First-principles data

Calculations on Rb substituting for Ba in BaSb2P [C2/m] (1 in 8) with r2SCAN meta-GGA yield a ΔE_sub of 1.88 eV. Calculations on NiZrGeAs [P4/nmm] with r2SCAN meta-GGA yield a unit-cell edge length a of 3.731 angstrom, a lattice parameter c of 9.251 angstrom, a ρ of 7.672 g/cm3, a nearest-neighbor distance averaged over all atoms of 2.546 angstrom and a shortest interatomic distance of 2.371 angstrom. With optB88-vdW, we obtain for inverse perovskite Sc₃InN an average DOS within approximately ±0.4 eV of the Fermi level of 0.482 states/eV per atom. Calculations on the HfPd₄Zn₅(110) surface [P4/mmm] (6.5 Å film) with HISS (remark: doubtful) yield an average DOS within approximately ±0.2 eV of the Fermi level of 0.297 states/eV per atom. With DFT (PBEsol), we obtain for a neutral Ni-site vacancy in La₂NiN₂ [I4/mmm] (25-atom cell) an average DOS within approximately ±0.4 eV of the Fermi level of 0.406 states/eV per atom. With MACE-MPA-0 (machine-learned potential), we obtain for a neutral In-site vacancy (site 1 of 4) in In₄NP₂As [Pm] (32-atom cell, from the pure elements) a defect formation energy of 2.36 eV. Calculations on In-site Hg in YSc₂InN₄ [Imma] (1 in 4) with r2SCANh (remark: doubtful: the moment doesn't fit the electron count, so bands are partly filled on this k-mesh) yield a calculated largest E_g near the Fermi energy of 1.296 eV, a calculated HOMO-LUMO energy gap ΔE_HL of 0.000 eV, a net spin magnetization integrated over the cell of 0.501 Bohr magnetons and a largest single-site spin moment (m_max) of 0.059 Bohr magnetons. With SevenNet-0 (machine-learned potential), we obtain for Mg₃HfZr₂Ni₃ [Amm2] (remark: doubtful: it relaxed to a cell whose proportions differ from the given one's by over 8%) a bulk modulus of 98 GPa. With optB88-vdW, we obtain for a neutral Sn-site vacancy (5-fold site) in Y₂Pd₄GaSn₃ [P4̄m2] (30-atom cell) an average DOS within approximately ±0.4 eV of the Fermi level of 0.554 states/eV per atom. Calculations on a (110) film of CuGeP₂ (about 8 Å thick (on the ordered crystal's own axes)) with r2SCAN meta-GGA yield a vacuum work function of 5.13 eV. Calculations on Ge-site Cd in MnGaGe [P4/nmm] (1 in 8) with DFT (PBEsol) yield a ΔE_sub of 0.90 eV. Calculations on the (100) surface of HfAgGe2 [P4/nmm] (9.6 Å film) with DFT (PBEsol) yield an average DOS within approximately ±0.2 eV of the Fermi level of 0.560 states/eV per atom. With DFT (PBEsol), we obtain for FePdSb₄ [P2₁/c] a minimum optical phonon frequency ω_min at the Γ point (imaginary modes negative) of 54.52 cm⁻¹. Calculations on a neutral Ge antisite on the Co site (next to 1 Co, 6 Ge and 4 Ni) in Co₅Ni₂Ge₄ [P3m1] (33-atom cell, from the pure elements) with DFT (PBEsol) yield a defect formation energy of -0.16 eV. Calculations on a (010) film of MgCdZnTe3 (about 9 Å thick (on the ordered crystal's own axes), with Se for the outermost Te) with HSE06 hybrid DFT yield a calculated band-gap energy of 2.50 eV. Calculations on Ca₂Ag₆Zn [P3̄m1] with PET-MAD-S 1.6 (machine-learned potential) yield a volume of 20.6 Å³/atom. With PBEsol+DMFT, we obtain for a neutral H-site vacancy in HNiOF [R3m] (28-atom cell) a maximum long-time d-shell magnetic moment in the paramagnetic phase of 1.901 Bohr magnetons and a largest equal-time local magnetic moment of any d shell of 1.927 Bohr magnetons. Calculations on Pd2Ge3 [Pnma] with optPBE-vdW yield a calculated band-gap energy of 0.00 eV. Calculations on YScIn₂N₄ [P2/m] with rev-vdW-DF2 yield a calculated largest E_g near the Fermi energy of 1.719 eV and a calculated HOMO-LUMO energy gap ΔE_HL of 1.719 eV. Calculations on Ba₄SnGeBi₄ [Cm] with r2SCAN meta-GGA yield a ΔH_mix relative to Ba₂GeBi₂ (C2/m) and Ba₂SnBi₂ (C2/m) of 2.575 meV atom⁻¹. Calculations on Al₄P₂AsSb [P3m1] with r2SCAN meta-GGA yield an E_form of -0.53 eV/atom. With DFT-LDA, we obtain for a neutral Si antisite on the P site in NiSiP₂ [P4̄m2] (32-atom cell, from the pure elements) (remark: doubtful: it includes the strain energy of another functional's geometry) a defect formation energy of 1.00 eV. With SevenNet-0 (machine-learned potential), we obtain for SrTeH₂F₄ [P1̄] (remark: doubtful) a Debye temperature (elastic) of 255.5 K. Calculations on a sheet of Sc₂Bi₂Sb₂Te₉ [Cm] (2 layers) with HSE06+D3(BJ) yield a calculated band-gap energy of 1.21 eV. With HSE06 hybrid DFT, we obtain for a neutral Mo-site vacancy (next to 2 S) in WMo₃S₄Te₄ [Pmm2] (24-atom cell, from the pure elements) (remark: doubtful: it includes the strain energy of another functional's geometry) a defect formation energy of 4.67 eV. Calculations on a sheet of ZrTeS₄ [C2/m] (5 layers) with DFT-LDA yield a valence band maximum below the vacuum level of 6.08 eV. Calculations on Ir substituting for W in wolframite-type MgWO4 [P2/c] (1 in 8) with SOGGA11 (remark: doubtful) yield a calculated largest E_g near the Fermi energy of 1.599 eV. In the lab, undoped MgWO4 (wolframite, monoclinic, P2/c) shows a band gap of 4.06 eV. Calculations on Ca-site Ba (4-fold site) in Ca₄PdN₂ [Cmcm] (1 in 16) with WC (remark: doubtful: it includes the strain energy of another functional's geometry) yield a ΔE_sub of 0.69 eV. Calculations on the Li₆NCl₃(112̄0) surface [P3̄m1] (7.2 Å film) with TASK yield a valence band maximum below the vacuum level of 3.16 eV. Calculations on Sr₂CuO₂ClI [I4mm] with DFT (PBEsol) yield an average DOS within approximately ±0.4 eV of the Fermi level of 0.152 states/eV per atom. Calculations on the (11-20) surface of SnSi3C2Ge2 [P3m1] (7.2 Å film) with DFT (PBEsol) yield a valence band maximum below the vacuum level of 4.77 eV. With HSE06 hybrid DFT, we obtain for P-site As in LaPd₅P [P4/mmm] (1 in 4) a ΔE_sub of 0.17 eV.